Calculated properties

When the K2IrO4 (001) surface (No. 12) (film thickness 11.6 Å) is calculated with DFT-HSE06, the maximum local spin moment is 0.422 Bohr magnetons.
We ran MACE-MPA-0 (machine-learned potential) on Cd2Hg2ZnSe2S3 (No. 8) and found that its vt (polycrystal) is 1.615 km/s and its Debye temperature derived from elastic moduli is 180.9 K.
When the (100) surface of GaAlNAs (Pmn21) (6.9 Å film) is calculated with HISS, the IP is 5.81 eV.
When Pd-site Pt in Heusler ScPd2In (No. 225) (1/16 substitution) is calculated with PBEsol+DMFT, the long-time d-shell moment in the paramagnet (maximum over sites) is 0.022 Bohr magnetons and the maximum short-time (τ = 0) d-shell moment is 0.713 Bohr magnetons.
We ran DFT (LDA) on the Rh2Pt5 (001) surface (No. 12) (film thickness 18.2 Å) and found that its work function is 5.36 eV.
We ran PBEsol+DMFT on a neutral Mg vacancy in Mg2NiO3 (P-3m1) (54-atom cell) and found that its long-time d-shell moment in the paramagnet (maximum over sites) is 1.881 Bohr magnetons and its maximum short-time (τ = 0) d-shell moment is 1.913 Bohr magnetons.
When Te substituting for I in Sr2OI2 (Ibam) (1 in 12) is calculated with DFT-r2SCAN, the total spin moment ms of the cell is 1 Bohr magnetons and the maximum local spin moment is 0.602 Bohr magnetons.
When the K3Cl2I (11-20) surface (No. 164) (film thickness 11.4 Å) is calculated with DFT-HSE06, the average nearest-neighbor distance is 3.168 Å, the geometric slab thickness excluding atomic radii is 10.04 Å and the shortest nearest-neighbor distance is 3.072 Å.
We ran SCAN on the BaAg2SiSe2Te2 (110) surface (No. 42) (film thickness 14.5 Å) and found that its CBM depth below vacuum is 3.81 eV.
When a neutral Co vacancy defect (site 2 of 2) in NbWCo6 (No. 187) (24-atom simulation cell, with respect to the elemental phases) is calculated with BEEF-vdW (remark: doubtful: it includes the strain energy of another functional's geometry), the energy of formation is 1.73 eV.
When O-site P in spinel nickel germanate (1/32 substitution) is calculated with DFT-HSE06 (remark: doubtful: it includes the strain energy of another functional's geometry), the ΔE_sub is 6.05 eV.
When Ni3Sn4 (R-3m) is calculated with DFT-r2SCAN, the unit cell dimension a is 4.101 Å and the unit-cell parameter c is 26.23 Å.
When Si-site As in Ag3SiTe4 (No. 121) (1/5 substitution) is calculated with DFT (LDA) (remark: doubtful: it includes the strain energy of another functional's geometry), the ΔE_sub is 0.63 eV.
We ran DFT-HSE06 on Sb-site As (5-fold site) in La2PtNi4Sb3 (No. 21) (1/9 substitution) and found that its ΔE_sub is -0.52 eV.
We ran DFT-HSE06 on a neutral Pd-on-Pt antisite in Sc2PtPd (No. 123) (32-atom simulation cell, with respect to the elemental phases) (remark: doubtful: it includes the strain energy of another functional's geometry) and found that its energy of formation is 0.68 eV.
We ran DFT-PBEsol on tin (Sn) (No. 63) and found that its volume per atom is 37.7 Å3/atom. When Sn (I41/amd) is measured, the volume is 27.06 Å³/atom (298 K, diffraction).
We ran MS1 on Ni-site Al in HfNiP (No. 187) (1/12 substitution) (remark: doubtful: it includes the strain energy of another functional's geometry) and found that its ΔE_sub is 1.95 eV.
When the NbAuSe2 (11-20) surface (No. 194) (film thickness 8.5 Å) is calculated with HSE12s+SOC, the work function is 4.44 eV.
We ran r2SCAN+D3(BJ) on a neutral Pd-on-Cu antisite (next to 2 Cu and 10 Pd) in Pd13Cu3 (No. 38) (32-atom host supercell) and found that its DOS near EF (about ±0.4 eV) is 1.415 states/eV per atom.
When a neutral Ge vacancy defect (4-fold site) in SnGe3Si2N8 (No. 12) (28-atom host supercell) is calculated with MGGAC, the total spin moment ms of the cell is 4 Bohr magnetons and the maximum local spin moment is 0.661 Bohr magnetons.
When vanadium-site Al in TiVO4 (No. 29) (1/8 substitution) is calculated with DFT-HSE06 (remark: doubtful: the cells may differ in a second way, such as a distortion that only some of them made, so their differences needn't come from the stated change), the unit cell dimension a is 5.087 Å, the length of lattice vector b is 5.382 Å, the unit-cell parameter c is 9.083 Å and the ΔV_atom/V_atom is -0.340 %.
We ran r2SCAN+D3(BJ)-ATM on the neutral Ne interstitial in Hf4NbC4 (No. 87) (36-atom host supercell) and found that its DOS near EF (about ±0.4 eV) is 0.327 states/eV per atom.
We ran DFT-PBEsol on the orthorhombic SrNbO3 (001) surface (film thickness 5.7 Å) and found that its calculated bandgap energy is 0.00 eV.
We ran DFT-HSE06 on Zr2TiCo3Cu6 (No. 69) and found that its volume per atom is 13.0 Å3/atom.
When Ir2CuAl4 (No. 166) is calculated with r2SCAN+D3(BJ)+SOC, the DOS near EF (about ±0.2 eV) is 0.225 states/eV per atom.
When the InAlSe2 (010) surface (No. 2) (film thickness 10.1 Å) is calculated with DFT-PBEsol, the IP is 5.10 eV.
When Hg-site Bi in cinnabar mercuric telluride (1/12 substitution) is calculated with DFT-r2SCAN, the ΔE_sub is 0.65 eV.
We ran DFT-PBEsol on a neutral Au-on-Ru antisite in Sc3Ru2Au (No. 123) (24-atom host supercell) and found that its DOS near EF (about ±0.4 eV) is 0.457 states/eV per atom.
We ran DFT-PBEsol on Si-site Ga in trivanadium silicide (V3Si) (No. 5) (1/8 substitution) and found that its DOS near EF (about ±0.4 eV) is 0.913 states/eV per atom.
When the CoPt2Cu4 (010) surface (No. 71) (film thickness 7.2 Å) is calculated with DFT-r2SCAN, the surface formation energy is 1.88 J/m2.
When Hg-site Bi in AgCuHgSiSe4 (No. 82) (1/4 substitution) is calculated with DFT-HSE06 (remark: doubtful), the total spin moment ms of the cell is 0.250 Bohr magnetons and the maximum local spin moment is 0.048 Bohr magnetons.
We ran DFT-PBEsol on the (010) surface of SrCaGa2 (Amm2) (6.2 Å film) and found that its DOS near EF (about ±0.2 eV) is 0.493 states/eV per atom.